| Formula | Space group | System | Method | Remark | Vacuum work function [eV] | experiment |
|---|---|---|---|---|---|---|
| Mn-Fe compound MnFe2 | Fmmm, #69 | (0 0 1) face, 17.8 Å film | DFT (PBE) | - | 4.6 | - |
| cubic Na3Bi | - | (1 1 0) face, 16.1 Å film | DFT (PBEsol) | - | 3.3 | - |
| hafnium tungsten oxide HfWO4 | Pmmm, #47 | (0 1 0) face, 17.1 Å film | r2SCAN meta-GGA | - | 3.3 | - |
| BiSbSTe2 | - | Sb_Te^{0} (next to 2 Bi and 1 Sb) in a sheet, 20-atom cell | HSE06 hybrid DFT | doubtful | 5.3 | - |
| 3R-NbSe2 | - | atomically thin sheet, 2 layers | DFT-LDA | - | 5.8 | NbSe2 (P63/mmc): work function = 5.9 eV |
| Pb2SSe | R-3m, #166 | (11-20) face, 6.4 Å film | DFT-LDA | doubtful: the cell's symmetry or starting geometry may have kept it from a lower structure | 4.4 | - |
| FeB-type HfSi | - | (1 0 0) face, 10.4 Å film | optB88-vdW | - | 3.1 | - |
| Mg-Zn compound Mg2Zn | C2/m, #12 | (0 0 1) face, 14.2 Å film | DFT-LDA | - | 3.1 | - |